DFT results

Gd3AlC [Pm-3m, no. 221] was studied in hybrid DFT (HSE06), where its mean atomic volume equals 24 Å^3/atom. In3Al2GaSb6 [P31m, no. 157] was studied in sX-LDA, where its mean atomic volume equals 31 Å^3/atom. ZnB2O4 [C2/c, no. 15] was studied in DFT (r2SCAN), where its mean atomic volume equals 8 Å^3/atom. ZrNi3B [Pm-3m, no. 221] was studied in DFT (LDA), where its mean atomic volume equals 11 Å^3/atom. LaAu2Pb2 [I4/mmm, no. 139] was studied in MACE-MPA-0 (machine-learned potential) (remark: doubtful: it relaxed to a cell whose proportions differ from the given one's by over 8%), where its mean atomic volume equals 27 Å^3/atom. In2S3 [C2/m, no. 12] (+1% biaxial strain in the (001) plane) was studied in PET-OMat-S+D3(BJ) (machine-learned potential), where its mean atomic volume equals 23 Å^3/atom. Measurements on unstrained In2S3 (R-3c) find a volume of 21.83 Å³/atom (diffraction). anatase TiO2 (-1.6% biaxial strain in the (001) plane) was studied in Buckingham (force field), where its mean atomic volume equals 11 Å^3/atom. As measured, unstrained TiO2 (I41/amd) has a volume of 11.17 Å³/atom (diffraction). Within DFT (LDA), Mg3BeS2Se2 [R3m] is found to have a mean atomic volume of 21 Å^3/atom. Within r²SCAN+D3(BJ), CsNaCdSe2 [I-4m2] is found to have a mean atomic volume of 30 Å^3/atom. Within hybrid DFT (HSE06), Bi4Se3O4 [Amm2] is found to have a mean atomic volume of 20 Å^3/atom. HgZn2CdTe4 [Pm, no. 6] was studied in Stillinger-Weber (force field), where its mean atomic volume equals 31 Å^3/atom. LiGe2H3O5 [P1, no. 1] was studied in hybrid DFT (HSE06), where its mean atomic volume equals 13 Å^3/atom. VSi5C6 [P3m1] was studied in r²SCAN+D3(BJ)-ATM, where its mean atomic volume equals 10 Å^3/atom. Within MS0, Au2Ag3 [R-3m, no. 166] is found to have a mean atomic volume of 17 Å^3/atom. Within DFT-PBEsol, SrHfO3 [Cmcm, no. 63] is found to have a mean atomic volume of 13 Å^3/atom. Within vdW-DF-C09, K2MgCdSb2 [P-4m2, no. 115] is found to have a mean atomic volume of 31 Å^3/atom. PbSn5Se6 [C2/m, no. 12] was studied in DFT (r2SCAN), where its mean atomic volume equals 28 Å^3/atom. Within SevenNet-l3i5+D3(BJ) (machine-learned potential), BeSe [P63/mmc] is found to have a mean atomic volume of 14 Å^3/atom. MgZnHfTiN4 [P2/m, no. 10] was studied in PET-OMat-S (machine-learned potential), where its mean atomic volume equals 11 Å^3/atom. Within DFT-PBEsol, Ca2AlBiO6 [I4/m, no. 87] is found to have a mean atomic volume of 12 Å^3/atom. SrBi2ZrO6 [R3] (at 6 GPa) was studied in AM05, where its mean atomic volume equals 15 Å^3/atom. Within Stillinger-Weber (force field), Hg2Zn3Se4Te [R3m, no. 160] (-1% biaxial strain in the (0001) plane) is found to have a mean atomic volume of 26 Å^3/atom. Within hybrid DFT (HSE06), In2BNP2 [Cm] (-0.75% uniaxial strain along [001]) is found to have a mean atomic volume of 17 Å^3/atom. Within HSEsol, YPt3P [P4mm, no. 99] (-1% biaxial strain in the (001) plane) is found to have a mean atomic volume of 17 Å^3/atom.